With DFT (PBEsol), we obtain for La2O3 (space group P-3m1) (on the lattice of Pu2O3) a bulk modulus B of 208 GPa. When La2O3 (P-3m1) is measured, the bulk modulus is 113 GPa (powder, high-pressure equation of state).

Calculations on CrTi4N5 (space group R-3m) with PET-OMat-S (machine-learned potential) yield a C44 of 159.8 GPa, a VRH Poisson's ratio of 0.265, a polycrystalline longitudinal sound velocity of 8.988 km s⁻¹, a transverse elastic wave velocity in the polycrystal of 5.083 km s⁻¹ and a Debye temperature from elastic constants of 796.5 K.